Calculated properties

Crystal  Space group  Case  Functional  Remark  Ionization potential [eV]  expt.
ordered GaSe0.625Te0.125S0.25  -  nanosheet  PBEsol+D3(BJ)  doubtful  5.54  -
α-cristobalite GeO2  P41212  (001) surface, 9.1 Å film  DFT-PBEsol  -  8.13  -
InS  P6_3/mmc  nanosheet, thickness 1 layer  HSE06@PBE  -  6.93  -
AgI  Fm-3m  (110) surface, 12.7 Å film  PBE0@PBE  -  6.31  -
GaAlP2  R3m  (11-20) surface, 5.8 Å film  DFT-PBE  -  5.58  -
GaAl2Sb3  P3m1  (11-20) surface, 8.8 Å film  DFT-PBEsol  -  4.66  -
Sc2AlN3  -  slab model of the (10-10) surface, ~8 Å thick ({211} of the parent cubic lattice), outermost Sc replaced by Lu  DFT-PBE  -  3.42  -
BN  P-6m2  sheet, 5 layers  DFT-PBE  -  5.77  -
Ga4AlP5  Imm2  (100) surface, 7.8 Å film  DFT-PBE  -  5.45  -
zinc blende CdO (110) surface  -  film thickness 7.2 Å  hybrid DFT (HSE06)  -  6.60  -
ordered Sc0.5Al0.5N (010) surface  Pna2_1  film thickness 3.4 Å  hybrid DFT (HSE06)  -  4.95  -
Si3Ge2Sn  P3m1  (11-20) surface, 8.1 Å film, hydrogen-capped  DFT-PBE  -  4.58  -
K2PtC2 (11-20) surface  P-3m1  film thickness 5.2 Å  DFT (r2SCAN)  -  1.24  -
Sn2ZrPtS4Se4  -  nanosheet  hybrid DFT (HSE06)  -  6.48  -
Bi2SSe2  R-3m  nanosheet, thickness 1 layer  DFT (LDA)  -  6.19  -
ordered ZnS0.75Se0.25 (11-20) surface  P3m1  film thickness 3.8 Å  DFT-PBEsol  -  6.21  -
ordered Sn0.5Si0.5O2 (010) surface  Cmmm  film thickness 13.0 Å  DFT-PBE  -  7.28  -
ordered Al0.5In0.5CuO2 (11-20) surface  P-3m1  film thickness 4.7 Å  DFT-PBE  -  4.57  -
In2Ga2AlAs5  R3m  (11-20) surface, 4.1 Å film  DFT (LDA)  -  5.33  -
alpha-cristobalite SiO2  P41212  (001) surface, 6.8 Å film  HSE06@PBE  -  9.29  SiO2 (amorphous): ionisation energy 9.4 eV
Al2NP (11-20) surface  R3m  film thickness 6.9 Å  rSCAN  -  5.52  -
MgGeTi2O6  -  sheet  DFT (r2SCAN)  doubtful  6.94  -
ordered In0.5Ga0.5Se  P-3m1  nanosheet, thickness 1 layer  r²SCAN+D3(BJ)  doubtful  6.30  -
MgZnO2  R3m  (11-20) surface, 6.5 Å film  PBE0@PBE  -  7.48  -
Li3LaCSe  P3m1  (11-20) surface, 8.1 Å film  AM05  -  2.93  -
In2NP (11-20) surface  R3m  film thickness 7.6 Å  DFT (r2SCAN)  -  5.35  -
2H-WTe2  P6_3/mmc  nanosheet, thickness 1 layer  rev-vdW-DF2  -  4.95  -
ScSbSeTe2  R3m  nanosheet, 2L  LAK  doubtful  4.40  -
TiO2(B)  C2/m  (001) surface, 18.8 Å film  DFT-PBEsol  -  6.96  TiO2 (P42/mnm): ionisation energy 7.36 eV (single crystal, (001) face, photoelectron spectroscopy)
Al3P2As (11-20) surface  P3m1  film thickness 9.8 Å  DFT (r2SCAN)  -  5.83  -
BiP (11-20) surface  R3m  film thickness 12.2 Å  hybrid DFT (HSE06)  -  4.80  -
GeSi2N4  P21/m  (010) surface, 6.0 Å film  DFT-PBEsol  -  6.23  -